Calculated properties

## Na2H4Te2O7 (P-1), (010) surface, ending in H over H, O, HO and H, from the bulk band edges
r2SCAN results
ionisation energy: 5.25 eV

## open-framework Si (Si24), (001) facet, Si termination above Si and Si, from the bulk band edges
HSE06 results
ionisation energy: 4.92 eV
lab value: Si (diamond, Fd-3m): ionisation energy = 5.27 eV ((001) face, synchrotron photoemission)

## Y2Ru2O7 (Fd-3m), (110) surface, ending in half a plane of O over half a plane of YRu, half a plane of O and YRuO3, from the bulk band edges
HSE06 results
ionisation energy: 5.30 eV

## rosiaite-type MnSb2O6 (10-12) surface, O termination above Sb, from the bulk band edges
r²SCAN+U results
ionisation energy: 7.27 eV

## Ca2CuF8 (C2/m), (110) surface, ending in F over Ca, from the bulk band edges
r2SCAN results
remark: The electron affinity lies outside the usual range, so it may be wrong
ionisation energy: 7.50 eV

## BaSb2O6 (P-31m), (10-11) surface, ending in 2 O over Sb, from the bulk band edges
HSE06 results
ionisation energy: 8.49 eV

## BaH2TeO2F4 (Pmn21), (100) surface, ending in H over OF, from the bulk band edges
HSE06 results
ionisation energy: 7.92 eV

## Hf2ZrN4 (011) surface (#63), N termination above N, Hf, N, Zr and Hf, from the bulk band edges
r2SCAN results
ionisation energy: 5.48 eV

## GaAl3N4 (100) surface (#31), GaAlN2 termination above Al2N2, from the bulk band edges
HSE06 results
ionisation energy: 6.74 eV

## LaCoSeO6 (11-20) surface (#149), O termination above O and O, from the bulk band edges
r²SCAN+U results
ionisation energy: 6.67 eV

## TeF4 (102) surface (#19), half a plane of F termination above F (out of Te2F3), Te (out of Te2F3), F, half a plane of F and F, from the bulk band edges
r²SCAN+rVV10 results
ionisation energy: 8.83 eV

## Mg2Cd2TeSe3 (30-1) surface (#5), Mg2Cd2TeSe3 termination above Mg2Cd2TeSe3, from the bulk band edges
HSE06 results
ionisation energy: 6.40 eV

## C10H8CdCl2N2 (010) surface (#50), 2 H termination above 2 H and Cl, from the bulk band edges
r²SCAN+rVV10 results
ionisation energy: 6.45 eV

## CuRhSiS4 (Imma), (011) surface, ending in half a plane of Rh over Cu, from the bulk band edges
HSE06 results
ionisation energy: 5.08 eV

## PbSe (001) surface (#63), half a plane of PbSe termination above PbSe, from the bulk band edges
r²SCAN+rVV10 results
ionisation energy: 4.95 eV

## In2SiS3 (100) surface (#2), In termination above S, from the bulk band edges
r²SCAN+rVV10 results
ionisation energy: 4.95 eV

## Ti3O3N2 (100) surface (#63), Ti3O3N2 termination above Ti3O3N2, from the bulk band edges
HSE06 results
ionisation energy: 6.41 eV

## zinc blende GeSi (110) surface, GeSi termination above GeSi, from the bulk band edges
r2SCAN results
ionisation energy: 5.00 eV

## half-Heusler YPdSb (F-43m), (111) surface, ending in Y over Pd, from the bulk band edges
r2SCAN results
ionisation energy: 3.02 eV

## CuHg2AlSe4 (102) surface (#82), Se termination above CuHg2AlSe2, from the bulk band edges
r²SCAN+rVV10 results
ionisation energy: 5.29 eV

## YWO4 (010) surface (#65), O termination above YWO2, from the bulk band edges
HSE06 results
ionisation energy: 5.89 eV

## Ba2MnS3 (Pnma), (100) surface, ending in Ba over S (out of MnS), Ba, S, Mn (out of MnS) and S, from the bulk band edges
r²SCAN+rVV10 results
ionisation energy: 2.58 eV

## Rb8Fe2O7 (010) surface (#14), Rb termination above Rb, O, FeO2, Rb, Rb, O, Rb, Rb, FeO2, O, Rb, Rb, Rb, Rb, O, FeO2, Rb and Rb, from the bulk band edges
HSE06 results
ionisation energy: 2.47 eV

## La2ZrS5 (001) surface (#62), 3 S termination above S, Zr, La2S, La2S, Zr, S, 3 S and 2 S, from the bulk band edges
r2SCAN results
ionisation energy: 5.92 eV